[WC] Hf2ZrNbO8 (Pmm2) (remark: doubtful): average DOS within approximately ±0.4 eV of the Fermi level = 0.258 states/eV per atom
[DFT-PBE] Y2ScAlO6 (P-6m2), at 6 GPa: cell volume per atom = 12.4 A^3/atom
[CHGNet 0.3.0 (machine-learned potential)] hcp Ni (P63/mmc), -2.4% biaxial strain in the (11-20) plane: cell volume per atom = 10.6 A^3/atom; vs experiment: unstrained Ni (Fm-3m): volume = 10.94 Å³/atom (diffraction)
[DFT-PBE] InAlAsSb (P3m1): cell volume per atom = 29.7 A^3/atom
[DFT-r2SCAN] calcium carbodiimide (R-3m), -1% biaxial strain in the (0001) plane: average electron effective mass = 0.59 m₀
[MACE-MPA-0 (machine-learned potential)] HfTi2C3 (P-3m1) (remark: without LO-TO splitting): top zone-centre optical mode = 644 cm^-1
[DFT-PBE] Ba2HgZnO4 (P2): cell volume per atom = 19.1 A^3/atom
[DFT-PBE] Cs2SnGeBr6 (P4/m), +0.8% biaxial strain in the (100) plane (remark: doubtful: the gap is so narrow that the bands may be inverted): average electron effective mass = 0.09 m₀
[DFT-PBEsol] PbSi3CGe3 (Pmm2): cell volume per atom = 19.5 A^3/atom
[PBE+D3(BJ)] HfZrTiTe6 (P3m1): lattice parameter a = 3.816 Å, lattice parameter c = 19.45 Å, mass density = 7.333 g/cc, mean NN distance = 2.836 Å, shortest Hf–neighbor distance in the first coordination shell = 2.860 Å, maximum first-shell bond length around hafnium = 2.860 Å
[SevenNet-0 (machine-learned potential)] Ta2NbCrN4 (P3m1), -0.75% biaxial strain in the (11-20) plane (remark: doubtful: it relaxed to a cell whose proportions differ from the given one's by over 8%): cell volume per atom = 11.9 A^3/atom
[PW91+U] potassium chromium disulfide (R-3m): magnetic moment = 0.75 μB/atom
[DFT-PBE] CoNiSi4 (P4/mmm), -4.5% biaxial strain in the (001) plane: lowest optical phonon frequency at Γ (imaginary shown as negative) = 200.4 cm^-1
[DFT-PBEsol] TaNbCN (Pmm2): lattice parameter a = 2.852 Å, lattice parameter b = 2.976 Å, lattice parameter c = 5.160 Å, mass density = 11.37 g/cc, mean NN distance = 2.219 Å, shortest N–neighbor distance in the first coordination shell = 2.226 Å
[rev-vdW-DF2] MgSn3O4 (P4mm): lattice parameter a = 3.870 Å, lattice parameter c = 9.576 Å, mass density = 5.146 g/cc, mean NN distance = 2.147 Å
[DFT-r2SCAN] cubic perovskite sodium metatantalate, +3% biaxial strain in the (001) plane: strain-induced change in total energy = 32.90 meV atom⁻¹, ⟨σ∥⟩ (tension positive) = 13.57 GPa
[DFT-PBE] TaNb2AsP2 (Cm), -1% uniaxial strain along [100]: maximum first-shell bond length around tantalum = 2.628 Å, average lateral strain = 0.258 %
[DFT-PBEsol] NaInSTe (I2_12_12_1): E_form = -0.68 eV atom⁻¹
[PBE+U] Eu3Pd8CuAs6 (C2/m): lattice parameter a = 16.87 Å, lattice parameter b = 4.137 Å, lattice parameter c = 10.17 Å, conventional-cell β = 107.4 °
[PBE+U] Cu3V2MnO6 (C2/m): lattice parameter a = 5.486 Å, lattice parameter b = 9.122 Å, lattice parameter c = 5.994 Å, conventional-cell β = 106.2 °
[DFT-r2SCAN] Mg3FeSi2O8 (Pmc21): lattice parameter a = 6.016 Å, lattice parameter b = 4.750 Å, lattice parameter c = 10.23 Å, mass density = 3.554 g/cc, mean NN distance = 1.754 Å, shortest Mg–neighbor distance in the first coordination shell = 2.049 Å
[vdW-DF-cx] Mg2Zn3O5 (R3m), -2% uniaxial strain along [0001]: calculated band gap = 1.34 eV; vs experiment: Zn0.6Mg0.4O (alloy, wurtzite, P63mc): optical gap = 4.35 eV (film, 298 K, approximate, excitonic absorption edge, barrier layers, optical transmittance)
[MACE-MPA-0 (machine-learned potential)] RbMoIn2F6 (Fm-3m) (remark: without LO-TO splitting): top zone-centre optical mode = 505 cm^-1
[DFT-PBE] germanium(II) telluride, atomically thin sheet (remark: without LO-TO splitting): top zone-centre optical mode = 196 cm^-1
[DFT-PBEsol] Sr2NbRuO6 (I4/m): lattice parameter a = 5.574 Å, lattice parameter c = 7.954 Å, mass density = 6.251 g/cc, mean NN distance = 2.110 Å
[DFT-r2SCAN] wurtzite SiGe (P63mc), -1% uniaxial strain along [1-100]: lowest optical phonon frequency at Γ (imaginary shown as negative) = 76.77 cm^-1
[DFT (LDA)] Mn2Fe3PtNi4 (P4mm): calculated band gap = 0.00 eV
[DFT-PBE] CsLiSnN2 (P-4m2) (remark: doubtful: it includes the strain energy of another functional's geometry): E_form = 0.08 eV atom⁻¹
[DFT-PBEsol] RuPtCu2Al8 (C2), +1% biaxial strain in the (001) plane: average DOS within approximately ±0.4 eV of the Fermi level = 0.453 states/eV per atom
[PBE+D4] In2SeS (P-3m1): hole conductivity effective mass (directional harmonic mean) = 0.165 m₀
[DFT-PBEsol] TiZrO4 (R-3m): E_form = -3.20 eV atom⁻¹; vs experiment: TiZrO4 (Pbcn): formation enthalpy = -2024.1 kJ/mol (298 K)
[DFT (LDA)] Nb4SSe7 (P3m1), -3% biaxial strain in the (0001) plane, other dimensions held: average DOS within approximately ±0.4 eV of the Fermi level = 0.672 states/eV per atom